- Na2Mn4Zn2O7 in P42/mnm: PBE+U magnetic moment 0.00 μB per atom
- tetragonal CoAgAl₂ in P4/mmm, No. 123, (001)-plane biaxial strain: -3.6%: r2SCAN meta-GGA magnetic moment 0.12 μB per atom
- tetragonal Fe₂Pt₃Co₃ in P4mm, No. 99: DFT (PBEsol) magnetic moment 1.43 μB per atom
- monoclinic CdCo₂O₃ in Cm, No. 8: DFT (PBE) magnetic moment 1.00 μB per atom
- monoclinic Hf₂TiVO₈ in Cm, No. 8: PW91 magnetic moment 0.08 μB per atom
- hexagonal Cu₂OSe in P6̄m2, No. 187, under 6 GPa: PBE+D3(BJ) magnetic moment 0.05 μB per atom
- Ti3Fe5 in Im-3m: r2SCAN meta-GGA (remark: doubtful) magnetic moment 0.75 μB per atom
- monoclinic BaSrNiO₃ in C2/c, No. 15: r2SCAN meta-GGA magnetic moment 0.00 μB per atom
- tetragonal Fe₃Pt₂Pd₃ in P4̄m2, No. 115, fixed Fe₃Pt₂Ni₃ cell: DFT (PBE) magnetic moment 1.25 μB per atom
- hexagonal Ba₅SrMn₆O₁₈ in P6̄m2, No. 187: r2SCAN meta-GGA magnetic moment 0.00 μB per atom
- Fe3CoTe4 in P-4m2, -3% biaxial strain in the (001) plane: rev-vdW-DF2 magnetic moment 0.72 μB per atom
- tetragonal Sr₂ZrVO₆ in P4/mmm, No. 123, (001)-plane biaxial strain: +4.5%: HSE06 hybrid DFT magnetic moment 0.10 μB per atom
- rhombohedral ordered EuGa₀.₅Al₁.₅ in R3̄m, No. 166, (0001)-plane biaxial strain: -2.25%: DFT (PBEsol) magnetic moment 2.31 μB per atom
- orthorhombic CoAg₂Cu in Pmm2, No. 25, under 3 GPa: r2SCAN meta-GGA magnetic moment 0.47 μB per atom
- trigonal WVSSe₃ in P3m1, No. 156: LDA (VWN) magnetic moment 0.10 μB per atom
- orthorhombic MnCoB₂ in Pmn2₁, No. 31: DFT (PBE) magnetic moment 0.49 μB per atom [expt.: Co0.5Mn0.5B (alloy, Pnma): saturation moment per atom 0.4245 μB (VSM)]
- hexagonal CoPd in P6̄m2, No. 187, +2.4% strain along the [112̄0] axis, no transverse cell relaxation: RPBE magnetic moment 1.13 μB per atom [expt.: unstrained CoPd (phase not stated): saturation moment per atom 1.16 μB]
- MnRuCo2Sn2 in P-3m1, on the lattice of MnRuCo2Ge2: DFT (PBEsol) magnetic moment 0.84 μB per atom
- hexagonal MoVS₂Se₂ in P6̄m2, No. 187, (0001)-plane biaxial strain: +0.75%: DFT-LDA magnetic moment 0.09 μB per atom
- monoclinic Li₂MnFeO₄ in P2, No. 3, under biaxial strain of -1.5% in the (001) plane, other dimensions fixed: DFT (PBEsol) magnetic moment 0.00 μB per atom
- monoclinic RbCoW₂O₈ in C2/m, No. 12: PBE+U magnetic moment 0.33 μB per atom
- trigonal Cd₃MgCu₂O₆ in P31m, No. 157: r2SCAN meta-GGA magnetic moment 0.17 μB per atom
- tetragonal K₂Fe₅Sn₃ in I4/mmm, No. 139: DFT (PBE) magnetic moment 1.13 μB per atom
- cubic MnHfF₆ in Fm3̄m, No. 225: DFT-LDA magnetic moment 0.62 μB per atom
- HfNbTi2O8 in P422: DFT (PBEsol) magnetic moment 0.08 μB per atom
- rhombohedral EuCO₃ in R3m, No. 160, fixed BaCO₃ cell: HSE06 hybrid DFT magnetic moment 1.40 μB per atom
- hexagonal RuCo₅Cu in P6̄m2, No. 187, sheared by +1.2% between the [0001] and [11̄00] axes: DFT (PBE) magnetic moment 1.05 μB per atom
- Co2As in P4/nmm, on the lattice of Cu2As: r2SCAN meta-GGA magnetic moment 1.19 μB per atom
- pyroxene NaMnGe₂O₆: r2SCAN meta-GGA magnetic moment 0.40 μB per atom
- orthorhombic HfVO₄ in Pmc2₁, No. 26: DFT (PBEsol) magnetic moment 0.16 μB per atom
- rhombohedral ReCuPt₄Ga₂ in R3̄m, No. 166: DFT (PBEsol) (remark: doubtful) magnetic moment 0.06 μB per atom
- orthorhombic FeCoMnNi in Pmmm, No. 47, uniaxial strain ε = -1% along [100]: revTPSS magnetic moment 1.15 μB per atom [expt.: unstrained FeCoMnNi (fcc, Fm-3m): saturation moment per atom 0.19 μB (as-cast, not at 0 K)]